crystal, symmetry, case, functional, result, experiment
rhombohedral TiNb3Co7Cu, "R3m, no. 160", -, DFT (PBEsol), a 4.712 Å; cell parameter along the c axis 22.83 Å; mass density 9.108 g/cc; mean nearest-neighbour (NN) spacing 2.447 Å, -
monoclinic RhSb3Se3S5, "Cm, no. 8", -, r2SCAN+rVV10, a 12.60 Å; b-axis lattice constant 7.349 Å; cell parameter along the c axis 7.351 Å; mass density 5.152 g/cc; mean nearest-neighbour (NN) spacing 2.516 Å; angle between the a and c axes of the conventional cell 125.0 °, -
CrTi2NbN4, Cm, spins up-up-down, DFT (PBEsol), a 5.155 Å; b-axis lattice constant 2.978 Å; cell parameter along the c axis 9.930 Å; mass density 6.561 g/cc; mean nearest-neighbour (NN) spacing 2.079 Å, -
tetragonal TiCo5Al4, "P4/mmm, no. 123", uniaxially strained by +2% along [110], DFT (PBEsol), a 2.903 Å; cell parameter along the c axis 13.97 Å; mass density 6.355 g/cc; mean nearest-neighbour (NN) spacing 2.456 Å; shortest bond length from Al to its first coordination sphere 2.447 Å; longest Al–neighbour distance in the first coordination sphere 2.903 Å, -
orthorhombic BaCaPb, "Pnma, no. 62", -, DFT (r2SCAN), a 8.951 Å; b-axis lattice constant 5.355 Å; cell parameter along the c axis 9.747 Å; mass density 5.468 g/cc; mean nearest-neighbour (NN) spacing 3.394 Å; shortest bond length from Ca to its first coordination sphere 3.280 Å, -
orthorhombic TiVO4, "Pmc2_1, no. 26", +0.75% equibiaxial strain in (001), DFT (PBEsol), a 3.809 Å; b-axis lattice constant 8.779 Å; cell parameter along the c axis 5.805 Å; mass density 2.785 g/cc; mean nearest-neighbour (NN) spacing 1.822 Å; shortest bond length from V to its first coordination sphere 1.749 Å, -
Cu9In4, P-43m, at 7.5 GPa, DFT (PBEsol), a 8.890 Å; mass density 9.748 g/cc; mean nearest-neighbour (NN) spacing 2.506 Å; shortest bond length from Cu to its first coordination sphere 2.439 Å; longest Cu–neighbour distance in the first coordination sphere 3.159 Å; relative volume variation -5.102 %, "Cu9In4 (cubic, P-43m) at ambient pressure: a = 9.097 Å"
hexagonal Mg2Sc2O5, "P6_3/mmc, no. 194", -, hybrid DFT (HSE06), a 3.355 Å; cell parameter along the c axis 22.58 Å; mass density 3.298 g/cc; mean nearest-neighbour (NN) spacing 1.996 Å; shortest bond length from Sc to its first coordination sphere 1.937 Å; longest Sc–neighbour distance in the first coordination sphere 2.183 Å, -
rhombohedral CaBi2TiO6, "R3, no. 146", at 8 GPa, hybrid DFT (HSE06), a 5.705 Å; cell parameter along the c axis 13.85 Å; mass density 7.682 g/cc; mean nearest-neighbour (NN) spacing 2.041 Å, -
trigonal Hf3Zr2VN6, "P3m1, no. 156", -1% equibiaxial strain in (0001), DFT (r2SCAN), a 3.074 Å; cell parameter along the c axis 16.30 Å; mass density 10.62 g/cc; mean nearest-neighbour (NN) spacing 2.221 Å; shortest bond length from Hf to its first coordination sphere 2.230 Å; longest Hf–neighbour distance in the first coordination sphere 2.263 Å, -
tetragonal PtNi2In, "I-4m2, no. 119", -, DFT (r2SCAN), a 3.839 Å; cell parameter along the c axis 7.591 Å; mass density 12.68 g/cc; mean nearest-neighbour (NN) spacing 2.699 Å, -
rhombohedral Y6MoO12, "R-3, no. 148", -, hybrid DFT (HSE06), a 9.726 Å; cell parameter along the c axis 9.304 Å; mass density 5.369 g/cc; mean nearest-neighbour (NN) spacing 2.084 Å, -
tetragonal Zr4N5, "I4/m, no. 87", -, DFT (r2SCAN), a 7.263 Å; cell parameter along the c axis 4.460 Å; mass density 6.139 g/cc; mean nearest-neighbour (NN) spacing 2.190 Å; shortest bond length from N to its first coordination sphere 2.185 Å; longest N–neighbour distance in the first coordination sphere 2.406 Å, -
Ti3NiS6, R-3, -3% uniaxial strain along [1-100], DFT (r2SCAN), a 5.761 Å; cell parameter along the c axis 17.05 Å; mass density 3.942 g/cc; mean nearest-neighbour (NN) spacing 2.368 Å; shortest bond length from Ni to its first coordination sphere 2.344 Å; longest Ni–neighbour distance in the first coordination sphere 2.408 Å, "unstrained Ti3NiS6 (R-3): a = 5.88, c = 16.98 Å (diffraction)"
monoclinic BiS2, "C2/m, no. 12", -, hybrid DFT (HSE06), a 15.77 Å; b-axis lattice constant 4.045 Å; cell parameter along the c axis 11.78 Å; mass density 6.017 g/cc; mean nearest-neighbour (NN) spacing 2.399 Å; angle between the a and c axes of the conventional cell 126.6 °, -
Ru4Ni, Immm, -, DFT (r2SCAN), a 2.677 Å; b-axis lattice constant 3.707 Å; cell parameter along the c axis 13.17 Å; mass density 11.77 g/cc; mean nearest-neighbour (NN) spacing 2.569 Å, -
rhombohedral NiAg2Cu4, "R3m, no. 160", at 10 GPa, DFT (r2SCAN), a 2.616 Å; cell parameter along the c axis 43.77 Å; mass density 10.15 g/cc; mean nearest-neighbour (NN) spacing 2.495 Å; shortest bond length from Ni to its first coordination sphere 2.428 Å; longest Ni–neighbour distance in the first coordination sphere 2.649 Å, -
rhombohedral Ba3Cr2O8, "R-3m, no. 166", +0.75% equibiaxial strain in (10-10), DFT (r2SCAN), a 5.723 Å; cell parameter along the c axis 21.54 Å; mass density 5.213 g/cc; mean nearest-neighbour (NN) spacing 1.923 Å; shortest bond length from Ba to its first coordination sphere 2.638 Å; longest Ba–neighbour distance in the first coordination sphere 2.945 Å, "unstrained Ba3Cr2O8 (R-3m): a = 5.741, c = 21.389 Å (298 K, powder X-ray diffraction); unstrained Ba3Cr2O8 (hexagonal, R-3m): density 5.25 g/cm³ (298 K)"
cubic Ti4Nb4Mo4CoCu3, "P-43m, no. 215", -, DFT (r2SCAN), a 6.272 Å; mass density 8.053 g/cc; mean nearest-neighbour (NN) spacing 2.702 Å, -
α-Ga2O3, R-3c, -, DFT (PBEsol), a 5.006 Å; cell parameter along the c axis 13.46 Å; mass density 6.394 g/cc; mean nearest-neighbour (NN) spacing 1.932 Å; minimum distance from Ga to any other atom 1.932 Å, "a = 4.979, c = 13.429 Å (α (corundum type), 297 K, X-ray diffraction), density 6.4666 g/cm³ (α, corundum)"
fergusonite YNbO4, C2/c, -, DFT (r2SCAN), a 7.079 Å; b-axis lattice constant 10.98 Å; cell parameter along the c axis 5.092 Å; mass density 5.527 g/cc; mean nearest-neighbour (NN) spacing 1.953 Å; angle between the a and c axes of the conventional cell 131.7 °, "a = 7.645, b = 10.999, c = 5.317 Å (structure refinement by Weitzel & Schröcke, on the paper's own axes), density 5.52 g/cm³"
tetragonal LiLuO2, "I4_1/amd, no. 141", +1.5% equibiaxial strain in (110), hybrid DFT (HSE06), a 4.372 Å; cell parameter along the c axis 10.32 Å; mass density 7.204 g/cc; mean nearest-neighbour (NN) spacing 2.207 Å; shortest bond length from Lu to its first coordination sphere 2.207 Å; longest Lu–neighbour distance in the first coordination sphere 2.276 Å, "unstrained LiLuO2 (α-RELiO2 (α-FeLiO2 type), I41/amd): a = 4.37, c = 9.995 Å"
Al, Pm-3n, -, DFT (r2SCAN), a 5.074 Å; mass density 2.744 g/cc; mean nearest-neighbour (NN) spacing 2.612 Å; minimum distance from Al to any other atom 2.537 Å, Al (Fm-3m): density 2.6989 g/cm³ (99.996% pure)
monoclinic ordered Ga0.125Al0.875P0.25As0.75, "Pm, no. 6", +1% equibiaxial strain in (100), hybrid DFT (HSE06), a 6.842 Å; b-axis lattice constant 4.017 Å; cell parameter along the c axis 13.31 Å; mass density 3.555 g/cc; mean nearest-neighbour (NN) spacing 2.425 Å; shortest bond length from Ga to its first coordination sphere 2.420 Å, -